Sn2Zr2S7Se (P3m1), at 2 GPa / r2SCAN+D3(BJ) / lattice parameter along the a axis 3.650 Å / c 22.97 Å / crystallographic density D_x 4.532 g/cc / average nearest-neighbor distance ⟨d_NN⟩ 2.564 Å / minimum first-shell distance around Se 2.671 Å / longest Se bond length in the first coordination shell 2.671 Å
InF3 (R-3c), started as R32 / LAK (remark: doubtful: it includes the strain energy of another functional's geometry) / energy relative to the R-3c phase -0.03 meV atom⁻¹
hexagonal close-packed silver / DFT (PBEsol) / ρλ along the c-axis 8.721 10⁻¹⁶ Ω m²
W2MoO9 (Cmmm), +3.6% biaxial strain in the (001) plane, other dimensions held / PET-OMat-S (machine-learned potential) / strain energy 50.05 meV atom⁻¹ / average in-plane stress (tensile positive) 13.33 GPa
Heusler InMnNi2, -0.8% biaxial strain in the (001) plane / DFT (PBEsol) / total magnetic moment per atom 1.06 μ_B/atom; vs experiment: unstrained InMnNi2 (Fm-3m): net moment 1.1 μB/atom
Cu2S (copper(I) sulfide) (Pn-3m) / GLLB-SC (remark: doubtful) / hole effective mass (harmonic mean over directions) 0.813 m0; vs experiment: Cu2S (γ): hole mass 1.7 m_e (300 K)
Al2InPAs2 (Imm2) / DFT (PBE) / longest P bond length in the first coordination shell 2.571 Å
CuI (copper(I) iodide) (P3m1) / GLLB-SC / effective mass of electrons 0.23 m0; vs experiment: CuI (cubic (Td)): electron mass 0.3 m_e (single crystal)
HgPbSeTe (R3m) / MACE-MPA-0 (machine-learned potential) (remark: without LO-TO splitting) / highest Γ-point phonon frequency 124 cm-1
NaO3I (P213) / revPBE / computed direct band gap 3.836 eV
ordered Sn0.125Ge0.875 (Pmm2), +1.6% biaxial strain in the (001) plane / PET-OMat-S (machine-learned potential) / volume per atom 26.1 Å^3/atom
ordered Sn0.25Si0.25Ge0.5 (R-3m), +2.25% biaxial strain in the (0001) plane / DFT (PBE) / strain component in the direction normal to (0001) -1.222 %
Mn2Nb2TaSc (Imm2), at 10 GPa / revPBE / mean density of states in a window of roughly ±0.2 eV centred on E_F 0.713 states/eV per atom
TaZrN2 (P-6m2) / DFT (PBEsol) / mean density of states in a window of roughly ±0.2 eV centred on E_F 0.361 states/eV per atom / VRH shear modulus G 174.1 GPa / modulus of elasticity (Hill average) 439.9 GPa / single-crystal elastic constant C11 563.6 GPa / single-crystal elastic constant C12 188.3 GPa / single-crystal elastic constant C13 172.4 GPa
GeSi2O6 (C222), +3.6% biaxial strain in the (100) plane / DFT (PBEsol) / longest Ge bond length in the first coordination shell 1.747 Å / strain component in the direction normal to (100) -3.515 %
Bi2GaScO6 (R3), +1.6% uniaxial strain along [11-20], other dimensions held / DFT (PBE) / average nearest-neighbor distance ⟨d_NN⟩ 2.075 Å / minimum first-shell distance around Sc 2.058 Å / longest Sc bond length in the first coordination shell 2.242 Å
α-cobalt sulfate, +2.4% biaxial strain in the (100) plane / DFT (r2SCAN) / volume per atom 11.4 Å^3/atom; vs experiment: unstrained CoSO4 (Pnma): volume 11.45 Å³/atom (diffraction)
AgSbS2 (silver antimony sulfide) (R-3m) / SCAN (remark: doubtful: it includes the strain energy of another functional's geometry) / formation energy -0.19 eV/atom; vs experiment: AgSbS2 (phase not stated): formation enthalpy -103 kJ/mol (298 K, EMF)
WMoO4 (P2/c) / DFT (PBEsol) / mean density of states in a window of roughly ±0.4 eV centred on E_F 0.355 states/eV per atom
Ta3WSi8 (Immm) / MACE-MPA-0 (machine-learned potential) / volume per atom 14.2 Å^3/atom
SnPb3O (Pm-3m) / DFT (PBEsol) / volume per atom 25.0 Å^3/atom
ordered Si0.5Sn0.5 (P3m1) / SevenNet-0 (machine-learned potential) (remark: without LO-TO splitting) / highest Γ-point phonon frequency 403 cm-1
AlInCdO4 (Imma), +1.12% shear strain between [001] and [100] / DFT (PBE) / computed band gap 1.42 eV
Mn2OSe (P-4m2), +2% biaxial strain in the (001) plane / rVV10+U / computed band gap 0.57 eV
V2SeS (P-6m2) / MACE-MPA-0 (machine-learned potential) (remark: not the ground state; doubtful: it relaxed to a cell whose proportions differ from the given one's by over 8%) / formation energy -0.64 eV/atom
Ga2ScN3 (P3m1), on the lattice of Ga2AlN3 / DFT (PBEsol) / average nearest-neighbor distance ⟨d_NN⟩ 1.901 Å / average Sc-site bond length (4 nearest neighbors) 1.987 Å
Fe2BaS3 (Cmcm), -0.75% uniaxial strain along [100] / DFT (PBE) (remark: doubtful) / lattice parameter along the a axis 8.689 Å / b 10.76 Å / c 5.183 Å / crystallographic density D_x 4.734 g/cc / average nearest-neighbor distance ⟨d_NN⟩ 2.349 Å / minimum first-shell distance around Fe 2.168 Å; vs experiment: Fe2BaS3 (orthorhombic ladder structure, Cmcm): a = 8.787, b = 11.225, c = 5.288 Å (295 K, neutron powder diffraction, on the paper's own axes)
V4CaCs2O12 (P4/mmm) / PBE+U / largest atomic spin magnetic moment 0.000 Bohr magnetons
RuCoNi2 (F-43m) / DFT (PBE) / ⟨v_F⟩ 1.789 10⁵ m/s / largest atomic spin magnetic moment 1.981 Bohr magnetons
CaPtGa (Pnma) / DFT (r2SCAN) / mean density of states in a window of roughly ±0.4 eV centred on E_F 0.512 states/eV per atom
AlMo (P4/mmm) / DFT (PBE) / computed band gap 0.00 eV
Al2NP (P-6m2) / PBE+D3(BJ) (remark: doubtful: it relaxed to a cell whose proportions differ from the given one's by over 8%) / formation energy 0.20 eV/atom